First-principles data

We ran r²SCAN on Al7P2As5 (R3m) and found that its calculated E_gap is 1.74 eV.
When Y2InGa3N6 (P31m) (-3% biaxial strain in the (0001) plane) is calculated with PBE, the calculated E_gap is 1.02 eV.
We ran PBEsol on Al5P2As3 (I-4m2) (+1% uniaxial strain along [100]) and found that its calculated E_gap is 1.28 eV.
When BiSbTe3 (Cc) is calculated with GLLB-SC, the calculated E_gap is 0.64 eV.
When HfZr3O8 (P-4m2) (-2.4% biaxial strain in the (001) plane, other dimensions held) is calculated with HSE06, the calculated E_gap is 5.91 eV.
When yttrium niobate (P2_1/c) (-2.4% [001] uniaxial strain) is calculated with revPBE, the calculated E_gap is 2.17 eV. As measured, unstrained YNbO4 (monoclinic fergusonite, C2/c) has a band gap of 4.55 eV (powder, UV-vis diffuse reflectance).
We ran HSEsol on ordered Sb2S1.5Te1.5 (C2/m) (+2% (001) biaxial strain) (remark: doubtful: the step to a band edge, which was taken from another method's bands, may not hold here) and found that its calculated E_gap is 0.00 eV.
When spinel Sc2ZnO4 (-2% (001) biaxial strain) is calculated with B3LYP, the calculated E_gap is 5.23 eV.
When TlNd3 (Pm-3m) is calculated with PBE, the calculated E_gap is 0.00 eV.
When rock-salt MgS (Fm-3m) is calculated with HSE06, the calculated E_gap is 3.77 eV.
We ran LDA on β-tin(II) selenide (-0.8% (010) biaxial strain) (remark: doubtful) and found that its calculated E_gap is 0.15 eV. Experimentally, unstrained SnSe (orthorhombic GeSe-type, Pnma) has a band gap of 0.92 eV.
We ran PBE on ZrHfCN (Pmm2) and found that its calculated E_gap is 0.00 eV.
We ran PBE on ordered Sn0.0625Ge0.0625Si0.875 (P-42m) and found that its calculated E_gap is 0.31 eV.
We ran GLLB-SC on ZrSi2C3 (P6_3mc) and found that its calculated E_gap is 1.50 eV.
When ordered Mg0.25Zn0.75O (Cc) (-3% (001) biaxial strain) is calculated with HSE06@PBE, the calculated E_gap is 3.15 eV. In experiments on Mg0.25Zn0.75O (alloy, P63mc), the band gap is 3.83 eV (film, optical absorption).
When Cd2ZnTe3 (Imm2) is calculated with optB86b-vdW, the calculated E_gap is 0.67 eV.
We ran GW (G0W0@PBE) on ordered Ga0.5Al0.5As (P3m1) and found that its calculated E_gap is 1.49 eV.
When ordered In0.75Al0.25P (Pmm2) is calculated with HSE06, the calculated E_gap is 1.63 eV. In experiments on In0.75Al0.25P (alloy, P63mc), the band gap is 2.05 eV (nanostructure, 300 K, cathodoluminescence).
We ran GLLB-SC on ordered Sn0.5Ge0.5Bi2Se4 (C2/m) and found that its calculated E_gap is 0.79 eV.
We ran PBEsol on Sn2SbNbO6 (Amm2) (lattice fixed to that of Pb2SbNbO6) and found that its calculated E_gap is 1.65 eV.
When ordered MoSe0.25Te1.75 (Pm) is calculated with r²SCAN, the calculated E_gap is 0.79 eV.
We ran r²SCAN+rVV10 on MoTiSTe3 (P3m1) (lattice fixed to that of WMoSTe3) and found that its calculated E_gap is 0.00 eV.
We ran PBE on ordered Ca0.5Ba0.5ZrO3 (P4/mmm) and found that its calculated E_gap is 3.21 eV.
We ran HSE06@PBE on PbCl2-type barium iodide and found that its calculated E_gap is 4.17 eV.